rock salt ScS in Fm-3m / GGA-PBE / average volume per atom 17.7 Å3/atom [expt.: volume 17.23 Å³/atom (diffraction)]
GaBAsSb in R3m / PET-OMat-S (machine-learned potential) / wavenumber of the lowest-lying optical phonon at the Brillouin zone centre (negative if imaginary) 66.66 1/cm
BiSbSeTe2 in R3m, biaxially strained by +1.2% in the (0001) plane / PET-OMat-S+D3(BJ) (machine-learned potential) (remark: without LO-TO splitting) / highest-frequency Γ mode without LO–TO splitting 168 1/cm
Pr7Co4Pb13 in P4/m / GGA-PBE / enthalpy of formation -0.28 eV atom⁻¹